{"formula": "CsAgTe3", "sg": "C2/c", "xc": "r2SCAN+rVV10", "V/N [A^3/atom]": 37}
{"formula": "HfSi2O6", "sg": "C2/c", "xc": "r²SCAN", "V/N [A^3/atom]": 13}
{"formula": "Mn3OF5", "sg": "Cmmm", "xc": "r²SCAN", "V/N [A^3/atom]": 12}
{"formula": "Na3P", "sg": "P63/mmc", "xc": "HSE06+D3", "V/N [A^3/atom]": 21, "expt.": "volume 23.32 Å³/atom (165 K, diffraction)"}
{"formula": "V2GeC MAX phase", "xc": "r²SCAN", "V/N [A^3/atom]": 12}
{"formula": "Y5HfIr6", "sg": "Cmmm", "xc": "r²SCAN", "V/N [A^3/atom]": 19}
{"formula": "Sr2ZnGe2O7", "sg": "P-421m", "xc": "r²SCAN", "V/N [A^3/atom]": 15, "expt.": "volume 14.75 Å³/atom (diffraction)"}
{"formula": "PdCr2O6", "sg": "P42/mnm", "xc": "r2SCAN+U", "V/N [A^3/atom]": 10}
{"formula": "MgCrO4", "sg": "Cmcm", "xc": "r2SCAN+rVV10", "V/N [A^3/atom]": 12, "expt.": "volume 11.78 Å³/atom (diffraction)"}
{"formula": "GeTe", "sg": "Cmcm", "xc": "r2SCAN+D4", "V/N [A^3/atom]": 31, "expt.": "GeTe (Fm-3m): volume 27.16 Å³/atom (diffraction)"}
{"formula": "Na3AlAs2", "sg": "Ibam", "xc": "HSEsol", "V/N [A^3/atom]": 24}
{"formula": "Ag6CdGa", "sg": "P4/mmm", "xc": "r²SCAN", "V/N [A^3/atom]": 17}